First-principles data

2H-MoTe₂ (#194), (0001) biaxial strain, ε = +4.5% by GW (G0W0@PBE) => calculated bandgap energy 0.6 eV [measured: unstrained MoTe2 (2H, P63/mmc): band gap = 1.0 eV (indirect, bulk)]
monoclinic In₂Sc₂YN₅ (#8), (001) biaxial strain, ε = -1% by DFT (PBE) => electron effective mass m* 0.44 m_0
tetragonal Ag₂SrSi₂ (#139), (001) biaxial strain, ε = +3% by DFT (PBEsol) (remark: without LO-TO splitting) => highest optical phonon frequency at Γ 392 1/cm
CsCdIBr2 (P4/mmm), on the lattice of CsPbIBr2 by DFT (r2SCAN) (remark: doubtful) => harmonic average of the effective mass of holes over crystal directions 1.385 m_0
cubic CaFCl (#216) by AM05 => mean high-frequency relative permittivity 2.832, n∞ (orientational average) 1.683, ne − no 0.000 [measured: CaFCl (rorisite, P4/nmm): refractive index = 1.668 (at 589 nm, in the basal plane)]
trigonal HgCd₅S₂Se₄ (#156) by Stillinger-Weber (force field) (remark: without LO-TO splitting) => highest optical phonon frequency at Γ 366 1/cm
ceria (CeO2) (Fm-3m), +1% biaxial strain in the (111) plane by MS2 (remark: doubtful) => electron effective mass m* 3.35 m_0
monoclinic Ge₂Bi₂SeTe₄ (#8), (001) biaxial strain, ε = +2% by HSE06@PBE => calculated Eg^dir 0.504 eV
orthorhombic TiZrSrBaO₆ (#25), +0.75% axial strain in the [001] direction by DFT (PBE) => average volume per atom 14 Å³ per atom
AlSb, (111) biaxial strain, ε = +1.2% by DFT (PBE) => harmonic average of the effective mass of holes over crystal directions 0.157 m_0, energy relative to the unstrained structure 2.760 meV/atom, mean in-plane stress σ∥ (positive = tensile) 1.274 GPa [measured: unstrained AlSb (F-43m): hole mass = 0.4 m_e (mean value)]
cubic NiIrDy₂ (#225), +1.5% axial strain in the [001] direction by PET-OMat-S (machine-learned potential) => average volume per atom 20 Å³ per atom
orthorhombic Ti₃SrBa₂O₉ (#65), under uniaxial strain of +2.4% in the [100] direction, other dimensions fixed by DFT (PBE) => energy relative to the unstrained structure 6.602 meV/atom, stress along the uniaxial loading direction (positive for tension) 7.016 GPa
CdI2 (R-3m) by rVV10 => average volume per atom 37 Å³ per atom [measured: CdI2 (P3m1): volume = 35.45 Å³/atom (diffraction)]
tetragonal ZrHfN₂ (#129) by PET-MAD-S 1.6 (machine-learned potential) => average volume per atom 12 Å³ per atom
hexagonal Pt₆Ge₂Si (#174), (11-20) biaxial strain, ε = -2.4% by AM05 => N(E) within ~0.2 eV of EF 0.193 states/eV per atom
monoclinic GaB₃N₃As (#8), at p = 2 GPa by rev-vdW-DF2 => average volume per atom 12 Å³ per atom